First-principles data

When VNbO4 in Pmn2_1 is calculated with HISS, the average volume per atom is 12 Å^3/atom.

We ran HSE06 on Cu2La2O5 in Pbam (ε_biax = -1.2% in the (001) plane) and found that its average volume per atom is 12 Å^3/atom. When unstrained Cu2La2O5 (Pbam) is measured, the volume is 12.53 Å³/atom (diffraction).